DFT results

NiSi (space group Pmmn), (001) surface, 4.7 Å film by DFT (PBE) => WF 4.51 eV; vs measured: NiSi (Pnma): work function 4.84 eV (approximate value)
rock-salt TaC (space group Fm-3m), (001) surface, 13.3 Å film by DFT (PBEsol) => WF 3.70 eV; vs measured: work function 4.3 eV ((001) face, experiment quoted from Aizawa)
NbMo2 (space group P-3m1), (10-10) surface, t_film = 7.9 Å by DFT (PBEsol) (remark: doubtful: the cells may differ in a second way, such as a distortion that only some of them made, so their differences needn't come from the stated change) => WF 4.28 eV
WGe (space group P2_13), (001) surface, t_film = 7.5 Å by DFT (PBE) => WF 4.26 eV
CoWP (space group Pnma), (010) surface, 5.6 Å film by r2SCAN meta-GGA => WF 4.89 eV
IrCoGeSi (space group P2_1), (001) surface, t_film = 14.3 Å by DFT (PBE) => WF 4.49 eV
MoGeSi (space group I4mm), (110) surface, 6.9 Å film by DFT (PBEsol) => WF 4.28 eV
PtPd2 (space group I4/mmm), (001) surface, t_film = 11.9 Å by r2SCAN meta-GGA => WF 5.03 eV
ordered Hf0.5Ti0.5Si2 (space group Amm2), (010) surface, t_film = 5.4 Å by optB88-vdW => WF 4.35 eV
HfNb3Ti2C6 (space group C2/m), (100) surface, t_film = 13.3 Å by DFT-LDA => WF 4.16 eV
CoCu (space group P-6m2), (11-20) surface, 3.7 Å film by DFT (PBEsol) => WF 3.80 eV
TiMoCo (space group Ima2), (010) surface, t_film = 5.8 Å by r2SCAN meta-GGA => WF 3.59 eV
BGaAlP3 (space group Imm2), (010) surface, t_film = 5.4 Å by PBE+D3 => WF 5.19 eV
PtNiSi2, (010)-oriented film, slab thickness of about 11 Å, surface indexed in the ordered cell by vdW-DF-cx => WF 4.84 eV
CoNiSi2, (110) film, about 9 Å thick ({110} on the underlying tetragonal axes), with Fe for the outermost Co by DFT (PBEsol) => WF 4.93 eV
Fe3C2 (space group I4/mmm), (110) surface, 6.0 Å film by DFT (PBE) => WF 4.95 eV
Ti2PtPdSi2 (space group Pmn21), (100) surface, 5.7 Å film by r2SCAN meta-GGA => WF 4.53 eV
MoRe (space group R-3m), (10-10) surface, t_film = 6.4 Å by DFT (PBEsol) => WF 4.22 eV
graphite (carbon) (space group P6_3/mmc), 2D sheet, 3-layer by DFT-LDA => WF 4.67 eV; vs measured: C (graphene monolayer, P63/mmc): work function 4.65 eV (monolayer, ultraviolet photoemission spectroscopy)
CoAgAl2 (space group P4/mmm), (110) surface, t_film = 4.0 Å by DFT-LDA (remark: doubtful) => WF 4.59 eV
CoNiSi4 (space group R-3m), (11-20) surface, t_film = 7.5 Å by DFT (PBE) => WF 4.96 eV
3R-copper indium oxide, (10-10) surface, t_film = 4.8 Å by DFT (PBEsol) => WF 5.43 eV
fcc Ir (space group Fm-3m), (110) surface, 8.1 Å film by DFT (PBEsol) => WF 5.08 eV; vs measured: work function 5.42 eV (single crystal, (110) face, recommended value from a review of measurements)
Ni2Cu3 (space group R-3m), (10-11) surface, t_film = 8.6 Å by DFT (PBEsol) => WF 4.81 eV
iron platinum (FePt), (110)-oriented film, thickness ≈ 8 Å, Ni substituted for the outermost Fe by vdW-DF-cx => WF 5.01 eV
half-Heusler TaFeSb, (110) surface, t_film = 10.5 Å by r2SCAN meta-GGA (remark: doubtful) => WF 4.15 eV
MoSi2, (100) film, about 8 Å thick by r2SCAN meta-GGA => WF 4.84 eV
MoPBr (space group R3m), sheet, 4 layers by DFT-LDA (remark: doubtful) => WF 3.92 eV
Ti2CoNiSi2 (space group Pmn2_1), (100) surface, t_film = 5.5 Å by PW91 => WF 4.20 eV
CoPtSi2 (space group Pmc2_1), (010) surface, t_film = 5.9 Å by DFT (PBEsol) => WF 4.80 eV
ScVSi2 (space group Pmn2_1), (100) surface, t_film = 5.4 Å by DFT (PBE) => WF 3.83 eV
copper chromium diselenide (CuCrSe2) (space group R3m), (11-20) surface, t_film = 7.3 Å by DFT-LDA => WF 4.87 eV